| compound | space group | system | functional | remark | result | measured |
|---|---|---|---|---|---|---|
| Bi2TeSe | P3m1 | - | DFT-LDA | doubtful: the gap is so narrow that the bands may be crossed or inverted | theoretical band gap 0.04 eV | - |
| WVMo2S8 | P-6m2 | - | DFT-LDA | - | magnetic moment 0.00 μB per atom | - |
| AlB2P2Sb | P3m1 | - | PET-OMat-S+D3(BJ) (machine-learned potential) | without LO-TO splitting | highest-frequency Γ mode without LO–TO splitting 722 cm⁻¹ | - |
| CuNi4GaSe8 | F-43m | (110)-plane biaxial strain: -0.75% | r2SCAN meta-GGA | - | theoretical band gap 0.00 eV | - |
| TiMo2NbS8 | P3m1 | (0001)-plane biaxial strain: +2% | GFN1-xTB (tight binding) | - | DOS within ~0.4 eV of EF 0.465 states/eV per atom; strain energy 7.497 meV/atom; average in-plane stress (tensile positive) 3.225 GPa | - |
| cubic rubidium hexafluoromanganate(IV) | - | (111)-plane biaxial strain: +0.8% | AM05 | - | theoretical band gap 2.41 eV | - |
| Na2Cl3 | R-3c | - | GGA-PBEsol | - | average volume per atom 23.9 Å3/atom | - |
| SnO2 | P3221 | - | GGA-PBEsol | - | average volume per atom 16.4 Å3/atom | SnO2 (P42/mnm): volume = 11.92 Å³/atom (diffraction) |
| Sr2CdAlBi4 | I-4m2 | -3% biaxial strain in the (001) plane | PBE+D4 | - | DOS within ~0.2 eV of EF 0.262 states/eV per atom | - |
| cadmium metastannate | R32 | - | PBE0@PBE | - | theoretical Eg^dir 2.728 eV | CdSnO3 (Pnma): optical gap = 3.0 eV (at an unstated temperature) |
| Mg2Zn3S5 | R3m | - | LAK | doubtful: it includes the strain energy of another functional's geometry | formation enthalpy -1.34 eV per atom | - |
| BiAsS3 | - | 2D form, in the BiSbS3 lattice | HSE06@PBE | - | ionization energy 6.39 eV | - |
| Eu3Rh9Pb3Ge2 | P-62m | - | PBE+U | - | maximum local spin moment 6.680 μB | - |
| Ta2TiN3 | P-6m2 | P = 4 GPa | DFT-LDA | - | lattice parameter a 2.881 angstrom; c-axis lattice parameter 8.321 angstrom; volumetric mass density 12.54 g cm⁻³; average distance from each atom to its closest neighbor 2.158 angstrom; avg. NN distance at the Ti site (6 neighbors) 2.144 angstrom | - |
| lead zirconate | Amm2 | (001)-plane biaxial strain: +1.2% | GGA-PBE | - | strain energy 3.191 meV/atom; average in-plane stress (tensile positive) 2.885 GPa | - |
| Sr2CoMnO5 | P4/mmm | +1.2% uniaxial strain parallel to [001] | revPBE | - | average volume per atom 13.1 Å3/atom | - |
| Ba2TiNbO6 | P4/mmm | on the lattice of Sr2TiNbO6 | GGA-PBE | - | average distance from each atom to its closest neighbor 2.157 angstrom; avg. NN distance at the Ba site (12 neighbors) 2.833 angstrom | - |
| WMoS4 | - | 2D form | GGA-PBEsol | - | E_vac − E_CBM 4.17 eV | - |
| Ga3NP2 | P3m1 | - | GGA-PBEsol | - | formation enthalpy -0.25 eV per atom | - |
| GeBi2Te4 | - | sheet | r2SCAN meta-GGA | - | theoretical band gap 0.58 eV | - |
| InFeNP | Pmm2 | (001)-plane biaxial strain: +1.5% | GGA-PBEsol | - | lattice parameter a 3.446 angstrom; unit-cell parameter b 3.624 angstrom; c-axis lattice parameter 4.903 angstrom; volumetric mass density 5.848 g cm⁻³; average distance from each atom to its closest neighbor 2.020 angstrom; minimum first-shell coordination distance d_min of Fe 1.851 angstrom | - |
| matlockite-type SrFCl | P4/nmm | (001)-plane biaxial strain: -2.4% | GGA-PBEsol | - | out-of-plane strain ε⊥ for the (001) orientation 2.686 % | - |
| CoPt3AgCd3 | P4mm | - | PET-OMat-S (machine-learned potential) | - | average volume per atom 17.1 Å3/atom | - |
| SrMg2Bi2 | P-3m1 | in the CaMg2Bi2 lattice | DFT-LDA | - | theoretical band gap 0.59 eV | - |